{"formula": "RuHf", "case": "thin film exposing the (110) face, about 9 Å thick, with Al for the outermost Hf", "xc": "PBE+SOC", "WF [eV]": 4.4}
{"formula": "β-sodium tetrathioantimonate", "xc": "HSE06@PBE", "calculated Eg [eV]": 3.1}
{"formula": "diamond cubic elemental tin", "case": "(110) facet, 6.9 Å film, hydrogen-capped", "xc": "PET-OMAD-S (machine-learned potential)", "E_surf with the bulk solid and H2 molecules as reference states [J/m^2]": 0.493}
{"formula": "orthorhombic aluminum orthoniobate (AlNbO4)", "sg": "#60", "case": "(010) facet, 16.9 Å film", "xc": "HSE06@PBE", "calculated Eg [eV]": 4.7}
{"formula": "Heusler AlNi2Nb", "case": "(110) facet, 6.3 Å film", "xc": "r²SCAN", "WF [eV]": 4.3}
{"formula": "trigonal copper thiogallate (CuGaS2)", "sg": "#156", "case": "(11-20) facet, 5.7 Å film", "xc": "MACE-MPA-0 (machine-learned potential)", "E_surf [J/m^2]": 0.3}
{"formula": "rhombohedral V2CO", "sg": "#166", "xc": "SevenNet-l3i5 (machine-learned potential)", "elastic tensor component C44 [GPa]": 208.5}
{"formula": "rhombohedral Al2GaInO6", "sg": "#146", "case": "substitutional Pb impurity at the Ga site, 1 in 4", "xc": "PBE", "net spin magnetisation per cell [Bohr magnetons]": 0.924, "maximum spin magnetic moment on a single atom [Bohr magnetons]": 0.220}
{"formula": "monoclinic GeTe3S", "sg": "#8", "case": "atomically thin sheet, 1 layer", "xc": "LDA", "calculated Eg [eV]": 0.0}
{"formula": "chalcopyrite copper aluminium disulphide", "sg": "#122", "lab value": "a = 5.334, c = 10.444 Å, density = 3.45 g/cm³", "xc": "PBE", "a [Å]": 5.348, "cell parameter along the c axis [Å]": 10.57, "density [g/cc]": 3.397, "mean nearest-neighbour (NN) spacing [Å]": 2.296, "minimum interatomic distance [Å]": 2.284}
{"formula": "rhombohedral PbCdSTe", "sg": "#160", "xc": "TPSS", "calculated Eg [eV]": 0.4}
{"formula": "GaAl4As5", "sg": "R3m", "case": "(11-20) surface, 8.1 Å film", "xc": "LDA", "remark": "doubtful: it includes the strain energy of another functional's geometry", "E_surf [J/m^2]": 0.9}